First-principles data

EuFCl (space group P4/nmm), +2% uniaxial strain along [001], other dimensions held
functional: GGA-PBEsol
net magnetic moment μ: 2.33 μ_B/atom

MnCr<sub>6</sub>Al<sub>6</sub> (space group Immm, no. 71), constrained to the MnCr<sub>6</sub>Ga<sub>6</sub> lattice
functional: GGA-PBEsol
remark: doubtful
net magnetic moment μ: 0.29 μ_B/atom

GdSb<sub>2</sub>O<sub>4</sub>Cl (space group P4/mmm, no. 123)
functional: r²SCAN
net magnetic moment μ: 0.88 μ_B/atom

Mn<sub>2</sub>AlB<sub>2</sub> MAB phase, 120° magnetic spiral
functional: LDA
net magnetic moment μ: 0.00 μ_B/atom

W3Cr3C2N4 (space group P3m1), on the lattice of Nb3Cr3C2N4
functional: HSE12s
net magnetic moment μ: 0.57 μ_B/atom

CoPd<sub>5</sub> (space group P-6m2, no. 187), (0001) biaxial strain, ε = +1.6%
functional: GGA-PBEsol
net magnetic moment μ: 0.63 μ_B/atom

NbNi<sub>7</sub> (space group Fm-3m, no. 225)
functional: LDA+SOC
net magnetic moment μ: 0.00 μ_B/atom

Fe<sub>6</sub>AlGe (space group P-6m2, no. 187), ferromagnetic (0001) planes stacked antiferromagnetically
functional: HSE
net magnetic moment μ: 0.15 μ_B/atom

Ba<sub>2</sub>NiP<sub>2</sub> (space group I4/mmm, no. 139)
functional: HSE
net magnetic moment μ: 0.40 μ_B/atom

ScNiO<sub>3</sub> (space group R-3c, no. 167)
functional: GGA-PBEsol
net magnetic moment μ: 0.13 μ_B/atom

NbCo<sub>3</sub>NiAg (space group R3m, no. 160)
functional: GGA-PBEsol
net magnetic moment μ: 0.38 μ_B/atom

Os<sub>2</sub>Fe<sub>4</sub>GaSn (space group Amm2, no. 38), (010) biaxial strain, ε = -2.4%
functional: LAK
net magnetic moment μ: 1.61 μ_B/atom

FeRuO<sub>4</sub> (space group I4<sub>1</sub>md, no. 109), constrained to the FeSbO<sub>4</sub> lattice
functional: GGA-PBEsol
remark: doubtful
net magnetic moment μ: 0.00 μ_B/atom

LaMnSbO6 (space group P312)
functional: r²SCAN
net magnetic moment μ: 0.33 μ_B/atom

NdBiSbO<sub>4</sub>I (space group I4/mmm, no. 139)
functional: PBEsol+SOC
net magnetic moment μ: 0.36 μ_B/atom

KNi<sub>2</sub>IO<sub>6</sub> (space group R3, no. 146)
functional: vdW-DF2
remark: not the ground state
net magnetic moment μ: 0.39 μ_B/atom

Fe<sub>2</sub>Co<sub>3</sub>Ge (space group P-3m1, no. 164)
functional: SCAN
net magnetic moment μ: 1.82 μ_B/atom

MnFe<sub>11</sub>Ag<sub>4</sub>Pd<sub>2</sub>Ni<sub>2</sub> (space group I4mm, no. 107)
functional: GGA-PBEsol
net magnetic moment μ: 1.68 μ_B/atom

RhCo (space group Pm-3m, no. 221)
functional: GGA-PBEsol
net magnetic moment μ: 1.52 μ_B/atom

CsRbCdNiF<sub>6</sub> (space group F-43m, no. 216), ferromagnetic (001) planes stacked antiferromagnetically
functional: LDA
net magnetic moment μ: 0.00 μ_B/atom

C15 UAl<sub>2</sub>, uniaxially strained by +2.4% along [001]
functional: HSE
net magnetic moment μ: 1.08 μ_B/atom

MnCoZn<sub>6</sub> (space group Fm-3m, no. 225)
functional: WC
net magnetic moment μ: 0.41 μ_B/atom

Zr<sub>4</sub>V<sub>5</sub> (space group I4/mmm, no. 139)
functional: r²SCAN
net magnetic moment μ: 1.00 μ_B/atom

Mn<sub>4</sub>FePt<sub>3</sub> (space group Pmmm, no. 47)
functional: BEEF-vdW
net magnetic moment μ: 2.11 μ_B/atom

WIr<sub>2</sub>Co (space group I4/mmm, no. 139)
functional: rVV10+SOC
net magnetic moment μ: 0.33 μ_B/atom

Mg<sub>3</sub>FeO<sub>4</sub> (space group Cmmm, no. 65)
functional: r²SCAN
remark: not the ground state
net magnetic moment μ: 0.00 μ_B/atom

Heusler MnFe<sub>2</sub>Si, (001) biaxial strain, ε = +2%
functional: LDA
net magnetic moment μ: 0.75 μ_B/atom
lab value: unstrained MnFe2Si (Fm-3m): saturation moment per atom 0.625 μB (isothermal magnetization at 100 K)

WFe3Ni4 (space group I4/mmm), at 2 GPa
functional: GGA-PBEsol
net magnetic moment μ: 0.87 μ_B/atom

FeNi9Zn2 (space group P4/mmm), -3% biaxial strain in the (001) plane, other dimensions held
functional: r²SCAN
net magnetic moment μ: 0.62 μ_B/atom

Pb<sub>2</sub>FeTaO<sub>6</sub> (space group Pmm2, no. 25), uniaxially strained by -1% along [001]
functional: r²SCAN
remark: not the ground state
net magnetic moment μ: 0.50 μ_B/atom

UCo<sub>2</sub>Ge<sub>2</sub> (space group I4/mmm, no. 139), +2.4% biaxial strain in (001), no Poisson relaxation
functional: WC
remark: doubtful: the cells may be in different spin or electronic states, so their differences needn't come from the stated change
net magnetic moment μ: 0.00 μ_B/atom

RbCuMnTe<sub>2</sub> (space group I-4m2, no. 119)
functional: LDA
net magnetic moment μ: 0.98 μ_B/atom